Calculations on Ag2NiSn in P4/mmm (on the lattice of Cu2NiSn) with r²SCAN yield an electronic DOS in a window of about ±0.2 eV centered on the Fermi energy of 0.359 states/eV per atom, a Fermi velocity averaged over the Fermi surface of 8.550 10⁵ m/s, a maximum local spin moment of 0.000 μ_B, a polarization-averaged intraband plasma energy of 7.594 eV, an ωp (basal plane) of 7.939 eV and a bare c-axis plasma frequency ωp,c of 6.851 eV.
With B1WC, we obtain for SrMg2AsP in P-3m1 (2 + 2 superlattice) a theoretical VBM–CBM gap of 2.04 eV.
With HSE, we obtain for tetragonal MnRe3Ga4Si4 in I4mm a theoretical VBM–CBM gap of 0.87 eV.
With HSE, we obtain for rhombohedral ordered BaSe0.5Te0.5 in R3m a mass density of 5.016 g/cc, a mean nearest-neighbor separation of 3.390 angstrom, a lattice constant a of 4.704 angstrom, a lattice constant c of 24.95 angstrom and a d_min(Ba–any atom) of 3.356 angstrom.
Calculations on monoclinic BaMnSO in P21/m (on the lattice of BaCoSO) with PET-OMat-S (machine-learned potential) yield a highest phonon frequency at q = 0 for the cell used in the calculation of 599.9 cm-1.
With r²SCAN, we obtain for tetragonal IrRhSn4 in P4/mmm an electronic DOS in a window of about ±0.2 eV centered on the Fermi energy of 0.361 states/eV per atom, a polarization-averaged intraband plasma energy of 5.553 eV, an ωp (basal plane) of 5.718 eV, a bare c-axis plasma frequency ωp,c of 5.208 eV and an ab-plane ρ × λ of 13.05 10⁻¹⁶ Ω m².
With GGA-PBEsol, we obtain for tetragonal SrZrO2Te in P4mm (remark: doubtful: two programs disagree under PBEsol) a Tr(κL)/3 at 300 K of 7.670 W/m·K, a κL (⊥ c, 300 K) of 9.375 W/m·K and an average κL at 300 K (isotopically pure) of 7.772 W/m·K.
With HSE, we obtain for CdZnGeSe4 in I-4 a theoretical VBM–CBM gap of 1.84 eV.
With MS2, we obtain for W2CuGa in Pmmm (remark: doubtful) a Fermi velocity averaged over the Fermi surface of 5.323 10⁵ m/s.
With r²SCAN, we obtain for InGa4P3Sb2 in R3m (on the lattice of InGa4As3Sb2) a mean nearest-neighbor separation of 2.514 angstrom and an average of the 4 shortest interatomic distances from the P site of 2.533 angstrom.
Calculations on AlB2P2As in I-4m2 with r2SCAN+D4 yield a theoretical minimum direct band gap of 0.917 eV.
Calculations on tetragonal CuTl3P2Te2 in P-4m2 (on the lattice of CuIn3P2Te2) with PET-OMat-S+D3(BJ) (machine-learned potential) yield a lowest zone-centre optic mode frequency (negative when imaginary) of 14.83 cm-1.
Calculations on tetragonal Sr2Fe2OS2H2 in I4/mmm with HSE yield an E_form of -1.27 eV atom⁻¹.
Calculations on tetragonal LaCuSi in I-4m2 with HSE yield an electronic DOS in a window of about ±0.2 eV centered on the Fermi energy of 0.496 states/eV per atom.
With HSE12s, we obtain for AlB2-type YB2 a V/N of 12.0 A^3/atom. In experiments on it, the volume is 11.98 Å³/atom (diffraction).
With HSE12s, we obtain for cubic LiNbRhTl in F-43m a theoretical minimum direct band gap of 1.344 eV.
With r²SCAN, we obtain for trigonal MgHgZnS3 in P3m1 a Tr(κL)/3 at 300 K of 2.305 W/m·K, a κL (⊥ c, 300 K) of 2.926 W/m·K, a lattice contribution to the c-axis thermal conductivity at 300 K of 1.062 W/m·K and an average κL at 300 K (isotopically pure) of 2.365 W/m·K.
Calculations on cubic Ag7Sn in Fm-3m (+1.5% biaxial strain in the (111) plane) with SevenNet-0 (machine-learned potential) yield a ΔE vs. the undeformed cell of 2.038 meV atom⁻¹ and an average of the two in-plane principal stresses (tension taken as positive) of 1.137 GPa.
Calculations on MgZnO2 in Cmmm (-1.5% biaxial strain in the (001) plane) with PET-OMAD-S (machine-learned potential) yield a Tr(κL)/3 at 300 K of 22.76 W/m·K and an average κL at 300 K (isotopically pure) of 24.08 W/m·K.
Calculations on tetragonal Ti8Mo2CoNi in I4/mmm with PET-OMat-S (machine-learned potential) yield an E_form of -0.15 eV atom⁻¹.
With SOGGA, we obtain for Ti2Cr in Cmcm (-1.5% biaxial strain in the (001) plane, other dimensions held) a theoretical VBM–CBM gap of 0.00 eV.
With GGA-PBEsol, we obtain for tetragonal Ta2Pt3 in I4/mmm an elastic tensor component C33 of 420.5 GPa, an elastic tensor component C44 of 136.7 GPa, a Poisson's ratio (Voigt–Reuss–Hill average) of 0.317, a polycrystalline longitudinal sound velocity of 4.546 km/s, a polycrystalline shear wave velocity of 2.352 km/s and a θD from elastic constants of 312.9 K.
Calculations on rhombohedral Cd3MgS3Se in R3m with GGA-PBEsol yield a B0 of 58 GPa.
Calculations on hexagonal AgCu2 in P63/mmc with GGA-PBEsol yield an electronic DOS in a window of about ±0.2 eV centered on the Fermi energy of 0.291 states/eV per atom, a polarization-averaged intraband plasma energy of 8.452 eV, an ωp (basal plane) of 8.493 eV, a bare c-axis plasma frequency ωp,c of 8.368 eV, a product of resistivity and electron mean free path, averaged over directions of 7.794 10⁻¹⁶ Ω m² and an ab-plane ρ × λ of 7.553 10⁻¹⁶ Ω m².